Calculations on tetragonal TaCoCu₂Al₄ (space group P4/mmm) with LDA yield a volume of 13 Å³ per atom.

Calculations on InB2N3 (space group P-6m2) with r2SCAN+rVV10 yield a volume of 11 Å³ per atom.

With PBEsol, we obtain for NaBa2O6Cl (space group Fm-3m) (remark: doubtful) a static dielectric constant of 12.

Calculations on Sr5Bi2OS (space group P4/mmm) with r²SCAN yield an elastic constant C13 of 21.94 GPa, an elastic constant C33 of 85.54 GPa, an elastic constant C44 of 25.39 GPa, a Poisson's ratio (Hill average) of 0.222, a longitudinal speed of sound in a polycrystal of 3.917 km/s and a transverse speed of sound in a polycrystal of 2.341 km/s.

With PBEsol, we obtain for orthorhombic Ca₃SiO (space group Imma) (+1% [010] uniaxial strain) a volume of 20 Å³ per atom. In experiments on unstrained Ca3SiO (Pnma), the volume is 20.98 Å³/atom (diffraction).

With PBEsol, we obtain for cubic NbRhCo₄ (space group F-43m) (↑↑↓↓ spin order) a density of states within about 0.2 eV of the Fermi level of 2.279 states/eV per atom and a largest spin moment on one atom of 0.000 μB.

With r²SCAN, we obtain for titanite-type CaSi₂O₅ (remark: doubtful) a hole mass (harmonic mean over directions) of 2.439 m_e.

With HSE06, we obtain for AgCu3Ga3 (space group I4mm) a density of states within about 0.2 eV of the Fermi level of 0.234 states/eV per atom.

Calculations on monoclinic Fe₆Al₅Ga₃ (space group Pm) with SevenNet-l3i5 (machine-learned potential) yield a volume of 13 Å³ per atom.

With PBEsol, we obtain for monoclinic CuNCO (space group Cm) (+3.6% strain along [010], no Poisson relaxation) (remark: doubtful) a hole mass (harmonic mean over directions) of 2.663 m_e.

Calculations on Ti2Ru (space group P-3m1) with PBEsol+SOC yield a magnetic moment of 0.3 μB per atom.

With PET-MAD-S 1.6+D3(BJ) (machine-learned potential), we obtain for rhombohedral La₆UO₁₂ (space group R-3) (biaxially strained by +1% in the (0001) plane) an energy relative to the unstrained cell of 2.230 meV/atom and a mean in-plane stress, positive in tension of 2.145 GPa.

Calculations on rhombohedral TiMoN₂ (space group R-3m) with PBEsol yield a volume of 10 Å³ per atom.

With BEEF-vdW, we obtain for trigonal Co₃CuIn₂ (space group P3m1) a magnetic moment of 0.7 μB per atom.

Calculations on PdNO2F6 (space group Cmmm) with r2SCAN+D3(BJ) yield a density of 3.644 g/cm³, a mean distance to the nearest neighbour of 1.656 Å, a lattice constant a of 6.461 Å, a lattice constant b of 6.851 Å, a lattice constant c of 5.485 Å and a mean distance from the Pd site to its 6 nearest neighbours of 1.882 Å.

Calculations on tetragonal AlIn₂GaN₄ (space group I-4) with PET-OMat-S (machine-learned potential) yield a volume of 13 Å³ per atom.

Calculations on cubic TiIr₂ (space group Fd-3m) with PBEsol yield a bulk modulus of 273 GPa.

With MACE-MPA-0 (machine-learned potential), we obtain for monoclinic ScMg₅ (space group Cm) (at 1 GPa) a volume of 23 Å³ per atom.

Calculations on monoclinic MgV₂P₂O₁₀ (space group C2/m) with r²SCAN yield a magnetic moment of 0.1 μB per atom.

Calculations on coronene (C₂₄H₁₂) (at 2 GPa) with HSE06+D3 yield a longest distance from C to its first shell of neighbours of 1.416 Å and a change in volume of -10.64 %.

With LDA, we obtain for rhombohedral Cu₂MoBr₆ (space group R-3) a density of states within about 0.2 eV of the Fermi level of 0.483 states/eV per atom, a spin polarisation near the Fermi level of 99.86 % and a largest spin moment on one atom of 1.699 μB.

Calculations on orthorhombic Fr₉Bi₂Sb (space group Immm) with HSE06 yield a calculated band gap of 0.2 eV.

With WC, we obtain for cubic CuCr₅Se₈ (space group F-43m) (biaxially strained by +1.2% in the (001) plane) a magnetic moment of 1.1 μB per atom.

Calculations on trigonal V₂Zr₃S₃Se₇ (space group P3m1) with v2-sregTM yield a magnetic moment of 0.1 μB per atom.

With r2SCAN+D3(BJ), we obtain for trigonal Ti₃S₄Te₂ (space group P-3m1) (biaxially strained by -2.25% in the (0001) plane) a volume of 21 Å³ per atom.

With MS-B86bl, we obtain for rhombohedral Ba₂AuN (space group R3m) a formation energy of -0.5 eV per atom.

Calculations on tetragonal InAl₄As₄Sb (space group I-4m2) (at 8 GPa) with DSH yield a calculated band gap of 1.8 eV.

With PBEsol, we obtain for Co5Ga4Al (space group P4/mmm) (remark: without LO-TO splitting) a highest zone-center phonon of 369 cm⁻¹.

With r²SCAN, we obtain for trirutile MgBi₂O₆ (+1.5% [110] uniaxial strain) a volume of 13 Å³ per atom.

With PET-MAD-S 1.6 (machine-learned potential), we obtain for orthorhombic Sc₃GaAlSb₅ (space group Imm2) a bulk modulus of 49 GPa.

With HSE06, we obtain for rhombohedral PbVF₆ (space group R-3m) a density of 5.800 g/cm³, a mean distance to the nearest neighbour of 1.949 Å, a lattice constant a of 7.256 Å, a lattice constant c of 7.011 Å and a mean distance from the Pb site to its 12 nearest neighbours of 2.771 Å.

With SevenNet-l3i5 (machine-learned potential), we obtain for rhombohedral InGaF₆ (space group R-3) (remark: without LO-TO splitting) a highest zone-center phonon of 585 cm⁻¹.